Computed values

DFT (PBEsol) predicts that ZnCu2Ag [P4/mmm] has a B_0 of 138 GPa.

SevenNet-l3i5 (machine-learned potential) gives La4Pd5In [P4/mmm] a V/N of 24 A^3/atom.

DFT (r2SCAN) gives HfTaV2O6 (hafnium tantalum vanadium oxide) [R3] (10 GPa) a magnetic moment of 0.1 μB per atom.

DFT (r2SCAN) gives CrAl2 intermetallic [Pnma] (treated as non-magnetic) an a-axis length of 5.369 angstrom, a lattice parameter b of 3.670 angstrom, a cell parameter along the c axis of 8.232 angstrom, a mass density of 4.338 g/cc and a ⟨d_NN⟩ of 2.539 angstrom.

DFT (LDA) gives PbCd2SnTe4 (lead cadmium tin telluride) [Pmmm] (remark: doubtful: it includes the strain energy of another functional's geometry) a formation energy from the elements of -0.2 eV atom⁻¹.

PET-OMat-S (machine-learned potential) gives Sb1 Sc3 Te2 [C2/m] (chemically ordered, C2/m) a formation energy from the elements of -1.1 eV atom⁻¹.

As measured, unstrained UPt (CrB type, Cmcm) has a saturation moment per atom of 0.113 μB. DFT (PBEsol) gives UPt intermetallic [Cmcm] ((001) plane strained biaxially by +3.6%) (remark: doubtful: a label or description may not fit the structure that was computed) a magnetic moment of 0.6 μB per atom.

M06-2X predicts that Cu2HgSnTe4 (copper mercury tin telluride) [Fmm2] has a theoretical bandgap of 2.9 eV.

DFT (r2SCAN) predicts that CoNiCu3Al5 intermetallic [P4mm] has a magnetic moment of 0.1 μB per atom.

mBEEF predicts that Ta2Ir5RuGe4 (tantalum iridium ruthenium germanide) [I4/mmm] ((001) plane strained biaxially by +1.6%) has a theoretical bandgap of 0.0 eV.

LDA+U gives BaCa2CuSi2O8 [P-3m1] a near-Fermi-level density of states (DOS, window half-width ≈ 0.4 eV) of 0.171 states/eV per atom, a DOS spin polarization near E_F of -100 % and a maximum local spin moment of 0.688 μ_B.

rMS-RPBEl predicts that UPb intermetallic [I41/amd] has a magnetic moment of 1.4 μB per atom.

PET-OMat-S (machine-learned potential) predicts that Co1 Ge2 Ni7 Si2 [Pm] ((010) plane strained biaxially by -2%) has a V/N of 11 A^3/atom.

DFT (r2SCAN) gives CdAg3 intermetallic [P63/mmc] (under biaxial strain of +1.5% in the (0001) plane, other dimensions fixed) a ⟨d_NN⟩ of 2.954 angstrom, a smallest first-neighbour distance of silver of 2.947 angstrom and a maximum distance from Ag to its first-shell neighbors of 3.002 angstrom.

DFT (r2SCAN) gives HfZrTi2Pd4Cu4Ga4 [I-42m] (at 2.5 GPa) a V/N of 15 A^3/atom.

DFT (PBEsol) gives VCo5Ga6 intermetallic [Immm] (under biaxial strain of +3% in the (010) plane, other dimensions fixed) (remark: doubtful) a strain energy per atom of 24.30 meV atom⁻¹.

optB88-vdW gives Sr3Ag4Si2 (strontium silver silicide) [C2/m] (cell parameters taken from Sr3Zn4Si2) a near-Fermi-level density of states (DOS, window half-width ≈ 0.2 eV) of 0.402 states/eV per atom.

Measurements on unstrained GaSe (P63/mmc) find a volume of 24.24 Å³/atom (diffraction). r2SCAN+D3(BJ) gives beta-gallium selenide [P63/mmc] (uniaxial strain ∥ [11-20]: +2%) a V/N of 25 A^3/atom.

r2SCAN+D3(BJ) predicts that C12H14Cl2N2O8 [P-1] has a theoretical bandgap of 3.6 eV.

HSE12 predicts that NiAgSn2 intermetallic [P21/m] (uniaxial strain ∥ [010]: -3%) has a near-Fermi-level density of states (DOS, window half-width ≈ 0.2 eV) of 0.268 states/eV per atom.

DFT (PBEsol) predicts that Ta4RuCo7 intermetallic [P2/m] has a theoretical bandgap of 0.0 eV.

vdW-DF2 predicts that NbTe2 [P63/mmc] (+2% biaxial strain in the (0001) plane, other dimensions held) has a near-Fermi-level density of states (DOS, window half-width ≈ 0.4 eV) of 0.716 states/eV per atom.

OFR2 predicts that Ti3RuZn2 intermetallic [P4/mmm] (remark: doubtful: it includes the strain energy of another functional's geometry) has a formation energy from the elements of -0.4 eV atom⁻¹.

r2SCAN+D3(BJ) predicts that ReMo3S8 (rhenium molybdenum sulfide) [Imm2] has a near-Fermi-level density of states (DOS, window half-width ≈ 0.4 eV) of 0.254 states/eV per atom.

DFT (PBEsol) gives ordered WGe0.75Si1.25 [Cm] ((010) plane strained biaxially by +1.2%) a V/N of 14 A^3/atom.

DFT (PBEsol) predicts that Na2ZnSnSe4 (sodium zinc tin selenide) [Fmm2] has a conduction-band effective mass of 0.24 mₑ.

DFT (r2SCAN) gives RbGaHf2O6 (rubidium gallium hafnium oxide) [P4/mmm] ((110) plane strained biaxially by +4.5%) a lattice strain Δd/d_0 of the (110) planes of -2.332 %.

AM05 predicts that Hg5Se4Te [R3m] has a formation energy from the elements of -0.3 eV atom⁻¹.

DFT (r2SCAN) predicts that NaLiV2Se3S [C2/m] (+1.5% biaxial strain in the (001) plane) has an orientationally averaged effective hole mass (harmonic average) of 1.241 mₑ, a strain energy per atom of 3.630 meV atom⁻¹ and an average in-plane stress (tensile positive) of 2.169 GPa.

DFT (r2SCAN) predicts that PtZn2Sn intermetallic [P63/mmc] has a formation energy from the elements of -0.2 eV atom⁻¹.

r2SCAN+rVV10 predicts that Mg4GaSn5 intermetallic [P4/mmm] (uniaxial strain ∥ [110]: +3%) has a V/N of 23 A^3/atom.

When CdTe (F-43m) is measured, the volume is 34.01 Å³/atom (diffraction). bond-order (force field) gives CdTe [P42/mnm] a V/N of 36 A^3/atom.